DFT-r2SCAN predicts that tetragonal NaAl2PS6 (I4/mcm) has a calculated band gap of 3.2 eV. DD-RSH-CAM with spin-orbit coupling gives Li2ZnSiS4 (I-4) a calculated excess of the least direct gap over the band gap by DD-RSH-CAM of 0.08 eV. DFT-r2SCAN predicts that cubic ZrOsSb (F-43m) has a formation energy of -0.5 eV/atom. r2SCAN+D3 predicts that tetragonal RbAgCl3 (I4/mmm) has a density of 3.84 g/cm³, an energy above competing phases of -30 meV/atom and a states at Fermi level of 0.21 per eV per atom. DFT-PBE gives tetragonal KCdSb (P4/nmm) a density of 4.58 g/cm³, a cohesive energy of 1.85 eV/atom and a states at Fermi level of 0.10 per eV per atom. DFT-r2SCAN gives orthorhombic CaLaNi10H (Cmmm) a formation energy of -0.2 eV/atom. r2SCAN+rVV10 predicts that monoclinic Sr2Cu(OH)6 (strontium hexahydroxocuprate(II)) (P21/c) has a formation energy of -1.6 eV/atom. DFT-PBE gives orthorhombic ZrTaOsIr (Pmmm) a density of 15.55 g/cm³, an energy above competing phases of 47 meV/atom, a cohesive energy of 8.09 eV/atom and a states at Fermi level of 0.47 per eV per atom. r2SCAN+U gives orthorhombic Cr3Sb2AsO12 (Cmmm) a magnetic moment of 0.0 μB/atom. DFT-r2SCAN gives Heusler Ru2CrGe a largest atomic moment of 2.34 μB, a magnetisation of 0.00 T and a lead of parallel spins over the best other order of -62 meV per magnetic atom. In experiments on Ru2CrGe (Fm-3m), the ordered moment is 1.45 μB (powder, for Cr, 5 K, neutron diffraction). DFT-PBE predicts that orthorhombic Y2CoZn (Pmn21) has a magnetic moment of 0.0 μB/atom. r2SCAN+rVV10 predicts that tetragonal CuZnVSe4 (I-4) has a magnetic moment of 0.0 μB/atom. PBEsol, quasi-harmonic to first order predicts that tetragonal ZrNbSi (P4/nmm) has a mean linear thermal expansion at 300 K by PBEsol of 6.0 10⁻⁶/K, a mean linear thermal expansion from 300 to 1000 K by PBEsol of 6.5 10⁻⁶/K and a mean Grüneisen parameter at 300 K by PBEsol of 1.35. r2SCAN+rVV10 gives rhombohedral Au3SeCl (R3m) a volume of 25 Å³/atom. r2SCAN+rVV10 predicts that monoclinic Gd(OH)2Cl·H2O (P21/m) has a density of 4.18 g/cm³, an energy above competing phases of 24 meV/atom and a cohesive energy of 4.49 eV/atom. DFT-r2SCAN gives monoclinic MnFeCo3 (P2/m) a largest atomic moment of 3.38 μB, a magnetisation of 2.36 T, a size of the spin polarisation at Fermi level of 7 % and a lead of parallel spins over the best other order of 146 meV per magnetic atom.